First-principles data

compound; symmetry; case; method; remark; top zone-centre optical mode [cm^-1]; measured
3C-SiC; F-43m; -2.4% uniaxial strain along [001]; EDIP (force field); without LO-TO splitting; 1122; unstrained SiC (3C (zinc blende), F-43m): highest zone-centre phonon = 797.5 cm⁻¹ (292 K, FTIR reflectance)
Sc2TiAlO6; P4/mmm; -; MACE-MPA-0 (machine-learned potential); without LO-TO splitting; 734; -
SnSi2O6; C2; +3% uniaxial strain along [100], other dimensions held; rigid-ion Morse (force field); without LO-TO splitting; 1007; -
Bi2S3; R-3m; +1.5% biaxial strain in the (0001) plane, other dimensions held; r²SCAN+D3(BJ); without LO-TO splitting; 259; -
InN; -; (0001)-plane biaxial strain: +1.5%; PBEsol; without LO-TO splitting; 546; InN (F-43m): highest zone-centre phonon = 457 cm⁻¹ (film, Raman scattering)
monoclinic BiSbSeTe2; P21/m; +2.4% biaxial (010) strain at constant perpendicular cell length; PBE+D3(BJ); without LO-TO splitting; 168; -
tetragonal NdY2O4Cl; P4/mmm; -; SevenNet-0 (machine-learned potential); without LO-TO splitting; 520; -
ordered Mg0.5Cd0.5Cl2; -; two-dimensional crystal; PET-OMAD-S (machine-learned potential); without LO-TO splitting; 317; -
TiN; -; -; r2SCAN; without LO-TO splitting; 522; -
hexagonal GaBN2; P-6m2; -; rev-vdW-DF2; without LO-TO splitting; 1033; -
PbBe2Ge2; P4/nmm; -; PET-MAD-S 1.6 (machine-learned potential); without LO-TO splitting; 486; -
tetragonal SrTi2SnO6; P4/mmm; -; MACE-MPA-0 (machine-learned potential); without LO-TO splitting; 684; -
Ca2MoFeSi2; P-4m2; -; SevenNet-0 (machine-learned potential); without LO-TO splitting; 366; -
B2 RuAl; Pm-3m; +1% biaxial strain in the (111) plane; rev-vdW-DF2; without LO-TO splitting; 313; -
hexagonal KAs4O6I; P6/mmm; -; MACE-MPA-0 (machine-learned potential); without LO-TO splitting; 732; -
rhombohedral SrZrSb2; R-3m; -; PET-MAD-S 1.6 (machine-learned potential); without LO-TO splitting; 184; -
TiSiO4; P-6m2; -; LDA; without LO-TO splitting; 1205; -
monoclinic Fe3CoPt4; C2/m; -; PET-OMat-S (machine-learned potential); without LO-TO splitting; 236; -
Pt2Pd2GeSi; Pmmm; -; SevenNet-l3i5 (machine-learned potential); without LO-TO splitting; 339; -
hexagonal graphite (C); -; (0001)-plane biaxial strain: +1%; optB88-vdW; without LO-TO splitting; 1518; unstrained C (graphite, P63/mmc): highest zone-centre phonon = 1587 cm⁻¹ (single crystal, E1u mode, infrared-active)
orthorhombic MnFe3; Cmmm; -; MEAM (force field); without LO-TO splitting; 247; -
hexagonal ordered Si0.5Ge0.5; P63/mmc; uniaxial strain ε = -1.2% along [11-20]; PBEsol; without LO-TO splitting; 474; Si0.5Ge0.5 (diamond-type random alloy, Fd-3m): highest zone-centre phonon = 490 cm⁻¹ (film, 300 K, Raman scattering)
cubic BaTiO3; -; uniaxial strain ε = +1% along [110]; r2SCAN; without LO-TO splitting; 472; unstrained BaTiO3 (P4mm): highest zone-centre phonon = 519 cm⁻¹ (polycrystal, Raman)
β-NbRu; -; -; PBE; without LO-TO splitting; 117; -
WZ AlAs; -; -; PBEsol; without LO-TO splitting; 357; AlAs (zinc blende, F-43m): highest zone-centre phonon = 363 cm⁻¹ (Raman)
PdAs2; I4/mmm; +2.4% biaxial strain in the (001) plane; vdW-DF-cx; without LO-TO splitting; 161; -
wurtzite GaP; P63mc; -; r2SCAN; without LO-TO splitting; 375; GaP (zincblende, F-43m): highest zone-centre phonon = 365 cm⁻¹ (quoted experimental phonon frequency)
orthorhombic AgAu2; Immm; -4.5% biaxial (001) strain at constant perpendicular cell length; LDA; without LO-TO splitting; 202; -
NbSSe; -; two-dimensional crystal, +2% in-plane biaxial strain; PBEsol; without LO-TO splitting; 357; -
NbRuCo2; P4/mmm; -; PET-OMat-S (machine-learned potential); without LO-TO splitting; 230; -
V2Zr2C3N; R-3m; -; PET-MAD-S 1.6 (machine-learned potential); without LO-TO splitting; 707; -
hexagonal MoN; P63mc; at a pressure of 8 GPa; PBE; without LO-TO splitting; 725; -